In the lab, MgGeO3 (phase not stated) shows a formation enthalpy of -1208.3 kJ/mol (298 K).
Task: estimate the LDA result for tetragonal MgGeO3 (P4mm, no. 99) (remark: doubtful: it includes the strain energy of another functional's geometry).
Answer: ΔHf -2.10 eV/atom

Task: estimate the r2SCAN result for Ca2CrSbO6 (C2/m).
Answer: ΔHf -2.60 eV/atom

Task: estimate the r²SCAN+SOC result for In2BiSe (P4/mmm).
Answer: ΔHf -0.27 eV/atom

Task: estimate the N12 result for rhombohedral Pb4GeS4Se (R3m, no. 160).
Answer: ΔHf -0.37 eV/atom

In the lab, Ca2Nb2O7 (P21) shows a formation enthalpy of -3346 kJ/mol (298.15 K).
Q: What does vdW-DF-C09 give for Ca2Nb2O7 (C2/m) (remark: doubtful: it includes the strain energy of another functional's geometry)?
A: The ΔHf is -3.16 eV/atom.

In experiments on Bi2WO6 (Pca21), the formation enthalpy is -1441 kJ/mol (oxide-melt solution calorimetry).
Task: estimate the r2SCAN result for monoclinic Bi2WO6 (C2/m, no. 12) (remark: doubtful: it includes the strain energy of another functional's geometry).
Answer: ΔHf -1.84 eV/atom

Task: estimate the AM05 result for rhombohedral VGaO2 (R-3m, no. 166) (remark: doubtful: it includes the strain energy of another functional's geometry).
Answer: ΔHf -1.78 eV/atom

Task: estimate the PBEsol result for hexagonal Mg3Y3PtCu2 (P-62m, no. 189).
Answer: ΔHf -0.42 eV/atom

Q: What does PBEsol give for rhombohedral Na2MnTeO6 (R3, no. 146) (in the ferromagnetic phase)?
A: The ΔHf is -1.61 eV/atom.

Q: What does MACE-MPA-0 (machine-learned potential) give for Nb8CuNi3 (C2/m)?
A: The ΔHf is -0.05 eV/atom.

Task: estimate the r2SCAN result for monoclinic Be3ZnS3Te (Pm, no. 6).
Answer: ΔHf -0.84 eV/atom

Q: What does PET-OMat-S (machine-learned potential) give for CaZr2Pt3 (P4/mmm)?
A: The ΔHf is -0.99 eV/atom.

Task: estimate the r2SCAN result for MoCr3Al2C2 (P3m1).
Answer: ΔHf -0.11 eV/atom

Task: estimate the PBEsol result for triclinic In4SiGeS10 (P1, no. 1).
Answer: ΔHf -0.47 eV/atom

When CuS (P63/mmc) is measured, the formation enthalpy is -53.1 kJ/mol (298 K).
Q: What does r2SCAN give for covellite CuS (P63/mmc, no. 194)?
A: The ΔHf is -0.30 eV/atom.

Q: What does r2SCAN give for monoclinic LaYCo2CSi2 (Cm, no. 8)?
A: The ΔHf is -0.62 eV/atom.

Task: estimate the LDA result for tetragonal Cd2SeTe (P4/nmm, no. 129).
Answer: ΔHf -0.33 eV/atom

Task: estimate the PBEsol result for monoclinic Ca2BiNbO6 (C2/m, no. 12).
Answer: ΔHf -2.57 eV/atom

Task: estimate the r²SCAN+rVV10 result for rhombohedral Fe6IrGa (R-3m, no. 166) (remark: doubtful: it includes the strain energy of another functional's geometry).
Answer: ΔHf -0.13 eV/atom

Q: What does WC give for HfZrCo2Ni2Zn2 (P-4m2) (remark: doubtful: it includes the strain energy of another functional's geometry)?
A: The ΔHf is -0.39 eV/atom.

Q: What does rev-vdW-DF2 give for monoclinic CuIrI6 (C2/m, no. 12)?
A: The ΔHf is -0.39 eV/atom.

Q: What does LDA give for orthorhombic CoPt2AgAl4 (Pmmm, no. 47) (remark: doubtful: it includes the strain energy of another functional's geometry)?
A: The ΔHf is -0.64 eV/atom.

Task: estimate the LDA result for hexagonal Re2MoTe6 (P-6m2, no. 187).
Answer: ΔHf 0.04 eV/atom

Q: What does MACE-MPA-0 (machine-learned potential) give for cubic TiFeCoGa (F-43m, no. 216)?
A: The ΔHf is -0.45 eV/atom.